{"formula": "W5Ge3Si7", "sg": "Fmm2, no. 42", "case": "-2% uniaxial deformation along [100]", "xc": "GGA-PBE", "a-axis length [Å]": 4.526, "cell parameter along the b axis [Å]": 23.14, "c-axis length [Å]": 8.022, "volumetric mass density [g/cc]": 10.54, "average nearest-neighbor distance [Å]": 2.613, "distance from germanium to the closest atom in its first coordination shell [Å]": 2.631}
{"formula": "NbW2MoS8", "sg": "P-6m2", "xc": "GFN1-xTB (tight binding)", "remark": "doubtful: it relaxed to a cell whose proportions differ from the given one's by over 8%", "D(E) averaged from about 0.4 eV below to about 0.4 eV above E_F [states/eV per atom]": 0.241, "Hill-averaged shear modulus G_H [GPa]": 27.16, "Hill-averaged Young's modulus [GPa]": 70.54, "elastic tensor component C11 [GPa]": 167.4, "elastic tensor component C12 [GPa]": 40.37, "elastic tensor component C13 [GPa]": 14.02}
{"formula": "HfWSi4 (hafnium tungsten silicide)", "sg": "Amm2, no. 38", "xc": "r²SCAN", "calculated band gap [eV]": 0.00}
{"formula": "zirconium(IV) molybdate (ZrMo2O8)", "case": "two-dimensional (2D) nanosheet", "xc": "HSE06@PBE", "valence band maximum below the vacuum level [eV]": 9.98}
{"formula": "CrSSe", "sg": "P3m1", "case": "-3% biaxial strain in the (0001) plane", "xc": "rev-vdW-DF2", "magnetic moment per atom [μB/atom]": 0.70}
{"formula": "SnCO4", "sg": "I-4, no. 82", "case": "biaxial ε_∥ = +1.2%, (001) plane", "xc": "PBE0@PBE", "calculated band gap [eV]": 5.10}
{"formula": "BiCd3NAs2", "sg": "P-6m2, no. 187", "xc": "r²SCAN", "cell volume per atom [Å³ per atom]": 26.5}
{"formula": "Ni", "sg": "Fm-3m", "xc": "rSCAN", "cell volume per atom [Å³ per atom]": 10.5, "observed": "volume 10.94 Å³/atom (diffraction)"}
{"formula": "orthorhombic KCNS", "xc": "vdW-DF", "cell volume per atom [Å³ per atom]": 22.4, "observed": "volume 20.93 Å³/atom (diffraction)"}
{"formula": "TiZr2Al", "sg": "Fm-3m", "case": "on the lattice of HfZr2Al", "xc": "GGA-PBE", "spin polarisation near the Fermi level [%]": -9.97}
{"formula": "InB5As6", "sg": "Amm2, no. 38", "case": "at p = 1.5 GPa", "xc": "GFN1-xTB (tight binding)", "remark": "doubtful: it relaxed to a cell whose proportions differ from the given one's by over 8%", "D(E) averaged from about 0.4 eV below to about 0.4 eV above E_F [states/eV per atom]": 0.134}
{"formula": "intermetallic CuZr", "sg": "Cm, no. 8", "case": "+2.4% uniaxial deformation along [100]", "xc": "EAM (force field)", "remark": "doubtful: it relaxed to a cell whose proportions differ from the given one's by over 8%", "cell volume per atom [Å³ per atom]": 18.3}
{"formula": "HfZr2O6 (hafnium zirconium oxide)", "sg": "I4/mmm, no. 139", "xc": "GGA-PBE", "remark": "doubtful", "hole eff. mass (directional harmonic avg.) [m_0]": 0.714}
{"formula": "Zr2GaS3", "sg": "P-3m1", "case": "at 0.5 GPa", "xc": "r²SCAN+rVV10", "D(E) averaged from about 0.2 eV below to about 0.2 eV above E_F [states/eV per atom]": 0.273}
{"formula": "ZnAg2Ge (zinc silver germanide)", "sg": "Fm-3m, no. 225", "xc": "GGA-PBE", "frequency of the lowest Γ-point optical mode (negative values denote imaginary frequencies) [cm-1]": 79.11}
{"formula": "thallium fluorosilicate (Tl2SiF6)", "sg": "Fm-3m, no. 225", "xc": "rev-vdW-DF2", "calculated band gap [eV]": 4.82}